Computed values

Y6Cu3Si7Br2 (space group P3m1); PBE; calculated energy band gap: 0.00 eV
KVBr3 (space group P6_3/mmc); r2SCAN+U; net spin moment: 0.00 μB/atom
YIrB (space group P4_2/mmc); PBE; formation energy per atom: -0.41 eV/atom
Li4NiFe3O8 (space group Cm); r2SCAN+U; calculated minimum direct band gap: 1.91 eV
Mn3PtN (space group P4/nmm); r2SCAN+rVV10; cell volume per atom: 12.7 Å³/atom [measured: Mn3PtN (Pm-3m): volume = 12.53 Å³/atom (diffraction)]
Na2Bi2Al3F17 (space group C2/m); r2SCAN+rVV10; density ρ: 4.90 g/cm^3; signed distance to the hull of all other phases (positive above): 52 meV/atom; atomization energy per atom: 4.72 eV/atom
CaRu2 (space group P6_3/mmc); PBEsol; density ρ: 7.84 g/cm^3; DOS at the Fermi level: 1.16 per eV per atom
monoclinic lithium metavanadate (space group C2/c); r2SCAN+U; Vox vs. Li: 3.99 V; reduction limit V_red (vs. Li): 3.51 V; Li capacity of the first oxidation step: 169 mAh/g; theoretical Li capacity of the first reduction plateau: 84 mAh/g
2H-tungsten ditelluride (space group P6_3/mmc); HSE06; calculated minimum direct band gap: 1.43 eV
VCo6Be16 (space group Fd-3m); r2SCAN; density ρ: 4.36 g/cm^3; signed distance to the hull of all other phases (positive above): 253 meV/atom; atomization energy per atom: 4.06 eV/atom; DOS at the Fermi level: 0.41 per eV per atom
Na2Fe(CO3)2 (space group P-1); r2SCAN+U; formation energy per atom: -1.80 eV/atom
cesium telluride (space group Fm-3m); optB86b-vdW; formation energy per atom: -1.08 eV/atom [measured: Cs2Te (Pnma): formation enthalpy = -363 kJ/mol (at 298.15 K, by solution calorimetry)]
Ca2PbI6 (space group P42/m); r2SCAN; net spin moment: 0.00 μB/atom
yttrium hydroxide (space group R3c); r2SCAN+rVV10; calculated minimum direct band gap: 5.06 eV
KBaNbO4 (space group C2/m); r2SCAN (remark: without LO-TO splitting); highest Γ-point phonon frequency: 831 cm-1
Fe8B12O29 (space group P-43m); r2SCAN+U; calculated energy band gap: 0.24 eV
Er6Sc2As7 (space group Fm-3m); r2SCAN (remark: 4f moments left out); net spin moment: 0.00 μB/atom
Ag2ReF6 (space group P-31m); r2SCAN; formation energy per atom: -1.84 eV/atom
TaNi6Al (space group Fm-3m); r2SCAN; formation energy per atom: -0.38 eV/atom
TiVO3 (space group R3c); PBE+U; net spin moment: 0.00 μB/atom
MgCO3 (space group R32); HSE06; calculated minimum direct band gap: 7.27 eV; density ρ: 2.88 g/cm^3 [measured: MgCO3 (magnesite, R-3c): density = 3 g/cm³]
Os2TaAl (space group Fm-3m); r2SCAN; density ρ: 16.49 g/cm^3; atomization energy per atom: 7.60 eV/atom; DOS at the Fermi level: 0.03 per eV per atom
Cu2TaNbO6 (space group R-3); r2SCAN; formation energy per atom: -2.17 eV/atom
Ni9RhIr2 (space group C2/m); r2SCAN; maximum local magnetic moment: 0.90 Bohr magnetons; μ_0M_s: 0.80 T; spin polarization ratio at the Fermi energy (absolute value): 56 %; energy of the lowest non-ferromagnetic order relative to the ferromagnetic state: 30 meV per magnetic atom
Rb2Ni3Se4 (space group Fddd); r2SCAN+rVV10; net spin moment: 0.00 μB/atom
chalcopyrite CuAlSe2 (space group I-42d); HSE06; cell volume per atom: 21.9 Å³/atom [measured: volume = 21.54 Å³/atom (diffraction)]
bismuth copper oxytelluride (space group P4/nmm); r2SCAN; formation energy per atom: -0.60 eV/atom
molybdenum nickel boride (space group Immm); PBE; formation energy per atom: -0.49 eV/atom
LiRhAl2 (space group Fm-3m); PBE; cell volume per atom: 13.7 Å³/atom [measured: volume = 13.35 Å³/atom (diffraction)]
BaMn3O4 (space group C2/m); r2SCAN+U; cell volume per atom: 15.7 Å³/atom
CsAu3Se2 (space group P-3m1); DD-r2SCANH with spin-orbit coupling; calculated energy band gap: 2.90 eV
FeOsO4 (space group P2/c); r2SCAN+U; density ρ: 7.18 g/cm^3; signed distance to the hull of all other phases (positive above): 88 meV/atom